K2PbBe2F8 (R-3m): calculated and measured properties

### Volume
| source | value | notes |
|---|---|---|
| lab | 13.55 Å³/atom | diffraction |
| DFT (r2SCAN) | 13.26 Å³/atom | calculated |
| DFT-PBE | 14.19 Å³/atom | calculated |
| r2SCAN+rVV10 | 12.97 Å³/atom | calculated |

### Density
| source | value | notes |
|---|---|---|
| lab | 4.29 g/cm³ | palmierite type, X-ray diffraction |
| r2SCAN+rVV10 | 4.48 g/cm³ | calculated |
| DFT-PBE | 4.1 g/cm³ | calculated |
| DFT (r2SCAN) | 4.39 g/cm³ | calculated |